DFT results

* orthorhombic Sn2GeSiO8 in No. 65: DFT-HSE06 computed smallest direct gap 2.851 eV
* tetragonal LaAgCrO4 in No. 129: PBE+U largest spin moment on one atom 2.630 μB
* trigonal Mg2Zn4S3Se3 in No. 156: PET-MAD-S 1.6 (machine-learned potential) bulk modulus 61 GPa
* monoclinic CoAl7 in No. 10: DFT-PBEsol density of states within about 0.2 eV of the Fermi level 0.470 states/eV per atom
* orthorhombic IrPdSi2 in No. 31: DFT-PBE density 9.992 g/cm³, mean distance to the nearest neighbour 2.412 Å, lattice constant a 3.527 Å, lattice constant b 5.480 Å, lattice constant c 6.101 Å, mean distance from the Pd site to its 10 nearest neighbours 2.666 Å
* rhombohedral Ga4Al3As7 in No. 160: DFT-PBEsol hole mass (harmonic mean over directions) 0.141 m_e
* wurtzite CdS in P63mc, +1.5% biaxial strain in the (0001) plane: Stillinger-Weber (force field) volume 25 Å³ per atom [measured: unstrained CdS (P63mc): volume = 25.12 Å³/atom (diffraction)]
* Si3GeSn2 in Imm2: PW91+SOC density of states within about 0.2 eV of the Fermi level 0.068 states/eV per atom
* hexagonal titanium dioxide (TiO2) in No. 194: DFT-PBE mean electron mass 1.02 electron masses [measured: TiO2 (anatase, I41/amd): electron mass = 1 m_e (single crystal)]
* monoclinic Li5VSi2O8 in No. 5: DFT-r2SCAN largest spin moment on one atom 1.830 μB
* rhombohedral PbSnSe2 in No. 166, +1.2% uniaxial strain along [11-20]: DFT-r2SCAN energy relative to the unstrained cell 0.779 meV/atom, uniaxial stress, positive in tension 0.725 GPa
* lithium niobite (LiNbO2), +2% biaxial strain in the (11-20) plane, other dimensions held: DFT-PBEsol lowest optical phonon at the zone centre (negative if imaginary) 59.42 cm⁻¹, mean electronic relative permittivity 8.560, long-wavelength refractive index (mean over directions) 2.926
* triclinic CsSb2Se4 in No. 2, +3% biaxial strain in the (001) plane, other dimensions held: DFT-PBEsol mean electron mass 0.53 electron masses
* tetragonal HfNi4Ge2 in No. 136: DFT-PBE lattice constant a 7.009 Å, lattice constant c 3.802 Å
* rhombohedral LaCuNCl in No. 160: revPBE volume 24 Å³ per atom
* monoclinic GaInY2N4 in No. 10: AM05 (remark: doubtful: it includes the strain energy of another functional's geometry) energy of formation -0.8 eV per atom
* monoclinic H2MnO2 in No. 12, +1% uniaxial strain along [100]: rev-vdW-DF2 lattice constant a 5.779 Å, lattice constant b 3.305 Å, lattice constant c 4.614 Å, density 3.352 g/cm³, mean distance to the nearest neighbour 1.222 Å, shortest distance from H to its first shell of neighbours 0.980 Å [measured: unstrained H2MnO2 (pyrochroite, P-3m1): density = 3.25 g/cm³]
* monoclinic Sn3GeSi2N8 in No. 6, -1.5% biaxial strain in the (001) plane: DFT-PBEsol (remark: doubtful) hole mass (harmonic mean over directions) 3.613 m_e
* tetragonal Ba2SeS in No. 123, +3.6% biaxial strain in the (001) plane, other dimensions held: PW91 computed band gap 2.1 eV
* tetragonal LaMgSi in No. 109: MACE-MPA-0 (machine-learned potential) shear modulus (Hill average) 32.41 GPa, Young's modulus (Hill average) 82.10 GPa, elastic constant C11 95.47 GPa, elastic constant C12 34.73 GPa, elastic constant C13 39.41 GPa, elastic constant C33 111.7 GPa
* 3R-MoS2 in R3m: PBE+D3(BJ) lowest optical phonon at the zone centre (negative if imaginary) 286.3 cm⁻¹
* tetragonal yttrium tantalate (YTaO4) in No. 115, at 2.5 GPa: GW (G₀W₀@PBE) computed band gap 3.7 eV [measured: YTaO4 (phase not stated) at ambient pressure: optical gap = 5.0 eV (luminescence excitation spectrum)]
* MgZnCl4 in P2/m: DFT (LDA) mean electron mass 0.43 electron masses
* rhombohedral BePb3S3Se in No. 160: RPBE mean electron mass 0.82 electron masses
* cubic calcium hexaboride (CaB6) in No. 221, -1.5% uniaxial strain along [001]: AM05 volume 10 Å³ per atom [measured: unstrained CaB6 (Pm-3m): volume = 10.21 Å³/atom (diffraction)]
* tetragonal YSc2InN4 in No. 99, -2.25% biaxial strain in the (001) plane: PET-MAD-S 1.6 (machine-learned potential) lowest optical phonon at the zone centre (negative if imaginary) 113.6 cm⁻¹
* cubic K2AgCoF6 in No. 225: DFT-r2SCAN net moment 0.3 μB per atom
* cubic MgZnO2 in No. 216: DFT-PBEsol volume 12 Å³ per atom
* rhombohedral InBi2FeO6 in No. 146: DFT-PBEsol computed band gap 0.7 eV
* CIPSe (CuInP2Se6), two-dimensional (2D) nanosheet, -1% uniaxial strain along a shortest lattice vector: DFT-PBEsol mean distance to the nearest neighbour 2.299 Å, height between the outermost atoms 3.398 Å, shortest distance from Se to its first shell of neighbours 2.202 Å, longest distance from Se to its first shell of neighbours 2.208 Å, transverse strain in the plane 0.431 %
* InGa2BN4 in Pm: optB88-vdW computed smallest direct gap 1.296 eV
* hexagonal Sc2BN3 in No. 186: DFT-PBEsol mean electron mass 0.40 electron masses